formula & space group & theory & rigidity modulus [GPa] & E [GPa] & experimental value \\
\hline
Ti$_3$SiC$_2$ & #194 & r²SCAN & 148 & 354 & shear modulus 143.8 GPa (polycrystal, 298 K, resonant ultrasound spectroscopy), Young's modulus 340 GPa (298 K) \\
ZnH$_4$C$_4$O$_4$ & #15 & r2SCAN+rVV10 & 12 & 32 & - \\
Zr3Pd4Bi4 & P-43m & r²SCAN & 38 & 100 & - \\
NaCdAlF$_6$ & #62 & r²SCAN & 28 & 74 & - \\
BaZr(BO3)2 & R-3 & r²SCAN & 41 & 108 & - \\
KNbF$_6$ & #132 & r²SCAN & 4 & 11 & - \\
Sr$_4$As$_2$O & #139 & r2SCAN+rVV10 & 37 & 90 & - \\
ordered Sn$_{0.75}$Ge$_{0.25}$ & #115 & r²SCAN & 29 & 72 & - \\
alpha-Ti$_3$AlC$_2$ & - & r²SCAN & 138 & 326 & shear modulus 124 GPa (295 K, pulse-echo ultrasound), Young's modulus 297 GPa \\
HfTi$_2$N$_2$ & #71 & r²SCAN & 141 & 347 & - \\
Co$_2$FeGa & #225 & r²SCAN & 105 & 269 & - \\
KCaAl$_2$F$_9$ & #20 & r²SCAN & 34 & 84 & - \\
BaZnO$_2$ & #152 & r²SCAN & 36 & 97 & - \\
Ta$_2$Si & #140 & r²SCAN & 124 & 315 & - \\
Cs$_2$Au$_3$Bi$_4$ & #69 & r²SCAN & 5 & 13 & - \\
ordered Hf$_{0.75}$Ti$_{0.25}$O$_2$ & #2 & r²SCAN & 88 & 228 & - \\
Nd2ScSi2 & P4/mbm & r²SCAN & 56 & 136 & - \\
La$_3$Mg$_7$Ga$_4$ & #12 & r²SCAN & 34 & 83 & - \\
monoclinic BiScO$_3$ & - & r²SCAN & 62 & 153 & - \\
Mg4TiN4 & Cmcm & r²SCAN & 62 & 162 & - \\
Y$_2$Hf$_2$N$_3$ & #12 & r²SCAN & 114 & 278 & - \\
Pa3Al & Pm-3m & r²SCAN & 52 & 134 & - \\
LaMgGa & #189 & r²SCAN & 37 & 90 & - \\
Hf$_2$NiGa$_3$ & #8 & r²SCAN & 76 & 193 & - \\
perovskite EuTiO$_3$ & #221 & r²SCAN & 114 & 287 & Young's modulus 280 GPa (from the resonant ultrasound elastic moduli of Li et al.) \\
Ga$_2$(HPO$_3$)$_3$ & #176 & r²SCAN & 23 & 56 & - \\
Ca$_2$Pb$_3$O$_8$ & #166 & r²SCAN & 41 & 109 & - \\
Sc$_5$MoN$_6$ & #12 & r²SCAN & 172 & 410 & - \\
η2-CuAl & - & r²SCAN & 79 & 196 & Young's modulus 155 GPa \\
La$_8$Ge$_5$Te & #82 & r²SCAN & 27 & 68 & - \\
Ag$_3$O & #162 & r²SCAN & 31 & 86 & - \\
Al₂Au₂Nd & P4/nmm, #129 & r²SCAN & 43 & 115 & - \\